First-principles data

Compound  Symmetry  System  Method  Remark  Result  experiment
anti-CdCl2-type cesium oxide  -  -2.25% biaxial strain parallel to (0001)  revPBE+D3(BJ)  without LO-TO splitting  ω_max(Γ) 305 cm⁻¹  -
Ag1 Au1 Cd2  Fm-3m, cubic  -  PBE  -  lattice parameter along the a axis 6.775 Å; theoretical density 11.31 g/cm³; average nearest-neighbour interatomic distance 2.934 Å  a = 6.646 Å (diffraction)